First-principles data

compound, symmetry, system, theory, result, expt.
tetragonal NaMgPd2Sb2, P-4m2, -, r2SCAN, formation energy -0.52 eV/atom, -
B2 ScIr, Pm-3m, -, r2SCAN, plasma energy in r2SCAN 3.55 eV; resistivity at 300 K of a square wire 8 nm wide in r2SCAN 26.9 μΩ cm; phonon-limited resistivity at 77 K by Ziman's formula 0.49 μΩ cm; rise of the phonon-limited resistivity with temperature at 300 K in r2SCAN 0.37 % per K; Drude lifetime of the electrons at 300 K in r2SCAN 126.5 fs; ratio of the highest to the lowest resistivity by direction in r2SCAN 1, -
monoclinic Bi4HgS2I2, C2/m, -, r2SCAN+D4, volume 35.3 Å³/atom, -
scheelite-type YVO4, I41/a, -, r2SCAN+rVV10, net magnetic moment 0.00 μB/atom, -
trigonal YSiBr, P-3m1, -, r2SCAN+rVV10, density 4.44 g/cm³; energy above competing phases 4 meV/atom; cohesive energy 4.92 eV/atom; states at Fermi level 0.22 per eV per atom, -
trigonal Li2SnF6, P-31m, -, HSE06, volume 10.9 Å³/atom, -
YRuAsO, P4/nmm, "wavelength: 633, thickness: 10", PBEsol, least plasma energy over polarisations 0.49 eV; reflectance at 633 nm 48 %; plasmonic quality −ε1/ε2 at 633 nm 0.00; lightness L* 76; redness a* -4; yellowness b* 9, -
cubic Sr2ZnTeO6, Fm-3m, -, HSE06, theoretical band gap 3.32 eV, "Sr2ZnTeO6 (C2/m): band gap 4.14 eV (powder, 298 K, diffuse reflectance)"
orthorhombic RbCaI3, Cmcm, -, r2SCAN, net magnetic moment 0.00 μB/atom, -
tetragonal KICl4, I4/mcm, -, HSE06, theoretical least direct gap 3.43 eV, -
C49 HfSi2, Cmcm, -, PBEsol, product of λ and the phonons' mean square energy 201 meV²; logarithmic mean energy of the phonons that couple 23.7 meV; thermodynamic critical field at 0 K 0 mT, -
La3Ge2Br3, C2/m, -, r2SCAN, density 5.49 g/cm³; energy above competing phases 38 meV/atom; cohesive energy 4.58 eV/atom; states at Fermi level 0.31 per eV per atom, -
rhombohedral BiHgF3, R3m, -, r2SCAN with spin-orbit coupling, share of the conduction edge's spins on one axis in r2SCAN 50 %; spin splitting at the conduction edge in r2SCAN 622 meV; spin splitting at the valence edge in r2SCAN 1 meV; Rashba coefficient of the conduction edge in r2SCAN 2.28 eV Å; Rashba coefficient of the valence edge in r2SCAN 0.04 eV Å, -
Ba3GeSi2O9, C2/c, gap: G0W0, the Bethe-Salpeter equation (on r2SCAN's bands), binding energy of the lowest singlet exciton by the Bethe-Salpeter equation 0.792 eV; height of the first bright exciton above the lowest singlet 314 meV; separation of the lowest singlet from the first that isn't dark 0.000 meV; total oscillator strength of the first bright exciton 0.92 per nm³; best-polarised oscillator strength of the first bright exciton 2.8 per nm³; height of the lowest singlet exciton above the lowest triplet 390.1 meV, -
hexagonal HfReSi, P-62m, -, r2SCAN+rVV10, highest plasma frequency of any direction 3.22 eV; difference between the highest and the lowest plasma frequency 1.41 eV, -
tetragonal VIr, -, -, r2SCAN, density 14.71 g/cm³; energy above competing phases 42 meV/atom; cohesive energy 6.46 eV/atom; states at Fermi level 0.78 per eV per atom, -
trigonal ScNiPH, P3m1, -, r2SCAN, net magnetic moment 0.00 μB/atom, -
orthorhombic LaMo2Ru2Si2, Cmmm, -, r2SCAN, net magnetic moment 0.00 μB/atom, -
LiCuO, I4/mmm, -, HSE06, theoretical least direct gap 2.99 eV, -
cubic NaBF4, F-43m, -, r2SCAN, density 2.14 g/cm³; cohesive energy 4.83 eV/atom, "NaBF4 (phase not stated): density 2.47 g/cm³ (298 K, orthorhombic crystals)"
CsSbO2, C2/c, "temperature: 300, bands: hse06, doping: 19", "Boltzmann transport with scattering in proportion to the density of states (r2SCAN's bands fitted to HSE06's, with spin-orbit coupling)", "Seebeck coefficient with 10¹⁹ electrons per cm³ at 300 K, with scattering in proportion to the density of states -288 μV/K; Seebeck coefficient with 10¹⁹ holes per cm³ at 300 K, with scattering in proportion to the density of states 513 μV/K", -
CaTl5O2, R-3m, -, r2SCAN, volume 23.8 Å³/atom, -
Pb3CdTe4, Pm-3m, -, r2SCAN+rVV10, formation energy -0.44 eV/atom, -
cubic Zr2TcOs, Fm-3m, -, r2SCAN, volume 17.5 Å³/atom, -